Measurements on Si3N4 (P31c) find a = 7.752, c = 5.619 Å and a density of 3.184 g/cm³ (α, calculated from lattice constants).
Task: estimate the GGA-PBEsol result for α-Si3N4 (P31c).
Answer: a-axis length 7.774 angstrom, c 5.635 angstrom, ρ 3.160 g/cm3, mean distance to the closest neighbouring atom 1.732 angstrom and min. NN distance for Si 1.726 angstrom